crystal; space group; system; experimental value; theory; remark; result
Al₃Mo₂; Fdd2, orthorhombic; at the lattice parameters of Nb₂Al₃; -; SOGGA; -; theoretical bandgap 0.00 eV
SnCu₂BeTe₄; I4̄, tetragonal; uniaxial strain ε = -2.4% along [100]; -; HSE06 hybrid DFT; -; theoretical bandgap 0.79 eV
MnFeZnAl3; I4/mmm; on the lattice of MnFeAgAl3; -; AM05; -; magnetization M 0.42 μB per atom
Al₂Mn; P6/mmm, hexagonal; -; -; DFT-LDA; not the ground state; "average DOS within approximately ±0.2 eV of the Fermi level 0.724 states/eV per atom; mean carrier speed at the Fermi energy 2.714 10⁵ m/s; maximum local spin moment 0.000 μ_B; electron spin polarization in an energy window around EF -41.17 %"
Ga₂Sr₃O₆; I4/mmm, tetragonal; -; -; DFT (PBEsol); -; "mh* (harmonic average over directions) 1.074 m_0; G_VRH 56.98 GPa; isotropic Young's modulus in the Voigt–Reuss–Hill (VRH) scheme 148.0 GPa; stiffness matrix element C11 179.1 GPa; stiffness matrix element C12 136.5 GPa"
Ba2Sr2As2O; I4/mmm; on the lattice of Ba2Ca2As2O; -; DFT (PBEsol); -; "mean NN distance 2.755 angstrom; average nearest-neighbor distance at the 2-coordinate Sr site 2.332 angstrom"
silyl bromide; Cmc2₁, orthorhombic; at a pressure of 2 GPa; -; r2SCAN+D3(BJ); -; softest optical mode frequency at q = 0 (negative if unstable) 49.65 cm^-1
Ca₂SiGeO₆; Fm3̄m, cubic; -; -; r2SCAN meta-GGA; -; "calculated density 4.726 g/cm^3; mean NN distance 1.950 angstrom; a-axis lattice constant 7.301 angstrom; avg. distance from Si to its 6 NNs 1.781 angstrom; avg. distance from Ge to its 6 NNs 1.869 angstrom"
Ga₃Rh₆Zr₂Hf; Immm, orthorhombic; at a pressure of 5 GPa; -; DFT (PBEsol); -; V/N 14.8 Å³/atom
AgCu₂Ir₃Sc₆; Immm, orthorhombic; -; -; r2SCAN meta-GGA; -; E_form -0.75 eV per atom
TaTl₃S₄; I4̄3m, cubic; -; volume = 28.20 Å³/atom (diffraction); r2SCAN meta-GGA; -; V/N 29.1 Å³/atom
Pt₂Ta₂HfS₁₀; C2/m, monoclinic; +0.75% (100) biaxial strain; -; DFT-LDA; -; average DOS within approximately ±0.4 eV of the Fermi level 0.310 states/eV per atom
thallium hafnium bromide; C2/m, monoclinic; -; -; M05-2X; -; theoretical bandgap 6.68 eV
Sr₃PN; Cm, monoclinic; -; -; DFT-LDA; doubtful: it includes the strain energy of another functional's geometry; alloy formation enthalpy from the C2/m parent compounds Sr₃N₂ and Sr₃P₂ 96.17 meV atom⁻¹
NbTa₂Si₂; P4/mbm, tetragonal; -; -; DFT-LDA; -; average DOS within approximately ±0.2 eV of the Fermi level 0.616 states/eV per atom
GaCu₂LuS₄; I4̄, tetragonal; -; -; HSE06 hybrid DFT; without LO-TO splitting; highest optical phonon frequency at Γ 345 cm^-1
Ni₂ZnCa₂; Immm, orthorhombic; +1.6% (100) biaxial strain; -; DFT (PBEsol); -; "average DOS within approximately ±0.2 eV of the Fermi level 0.517 states/eV per atom; strain-induced change in total energy 2.477 meV atom⁻¹; mean in-plane stress (negative in compression) 1.317 GPa"
AlInZr₂; Cmmm, orthorhombic; -; -; DFT (PBEsol); -; V/N 20.1 Å³/atom
MgCa₅; P4/mmm, tetragonal; -; -; r2SCAN meta-GGA; -; "a-axis lattice constant 4.013 angstrom; c 14.66 angstrom; calculated density 1.580 g/cm^3; mean NN distance 3.674 angstrom"
Zn₂HgMgTe₄; P4̄m2, tetragonal; -; -; HSE06 hybrid DFT; -; V/N 31.7 Å³/atom
wurtzite boron monophosphide; -; uniaxial strain ε = -1.2% along [0001]; -; r2SCAN meta-GGA; -; "strain-induced change in total energy 2.559 meV atom⁻¹; uniaxial stress σ (positive in tension) -5.924 GPa"
GaAl₃Zn₄As₄O₄; P1, triclinic; -; -; DFT (PBEsol); -; "transverse elastic wave velocity in the polycrystal 2.673 km s⁻¹; Debye temperature from elastic wave velocities 351.6 K"
Cu₃NaO₂; P2, monoclinic; -; -; HISS; -; electron effective mass 1.12 m_0
NiPdGe; P4/nmm, tetragonal; -; -; r2SCAN+rVV10; -; E_form -0.46 eV per atom
ScPdNi4; F-43m; -3% uniaxial strain along [110]; -; r2SCAN meta-GGA; -; V/N 12.4 Å³/atom
SnVGe2; Pmc21; -; -; HISS; -; V/N 19.9 Å³/atom
LaBa₃; Pmm2, orthorhombic; -; -; DFT (PBEsol); without LO-TO splitting; highest optical phonon frequency at Γ 87 cm^-1
GaAl₆Sb₃As₄; R3m, rhombohedral; -; -; HISS+SOC; -; theoretical bandgap 0.77 eV
Al₃Fe₃PtRu₂Ti₃; Imm2, orthorhombic; -; -; vdW-DF-cx; doubtful: it includes the strain energy of another functional's geometry; E_form -0.70 eV per atom
B2 CuPd; Pm3̄m, cubic; -; formation enthalpy = -25.3 kJ/mol; HSE06 hybrid DFT; -; E_form -0.22 eV per atom
In₂NiZr₃; P3̄m1, trigonal; -; -; DFT-LDA; -; magnetization M 0.00 μB per atom
K₂RbCsI₄; P2/m, monoclinic; -; -; B1WC; -; theoretical bandgap 4.84 eV